## rhombohedral perovskite CuLaO3
DFT-PBEsol results
average volume per atom: 11.3 Å³ per atom
observed: volume = 11.54 Å³/atom (diffraction)

## C16H11BrO (space group P21/c, monoclinic), under 1 GPa pressure
HSE06+D3 results
average volume per atom: 9.8 Å³ per atom
observed: C16H11BrO (P21/c) at ambient pressure: volume = 10.64 Å³/atom (153 K, diffraction)

## C29H23OP (space group Cc), at 1 GPa
HSE06+D3(BJ) results
average volume per atom: 9.3 Å³ per atom
observed: C29H23OP (Cc) at ambient pressure: volume = 10.57 Å³/atom (273 K, diffraction)

## C4H3BrN2 (space group P21/c, monoclinic), under 1 GPa pressure
rVV10 results
average volume per atom: 11.4 Å³ per atom
observed: C4H3BrN2 (P21/c) at ambient pressure: volume = 12.61 Å³/atom (193 K, diffraction)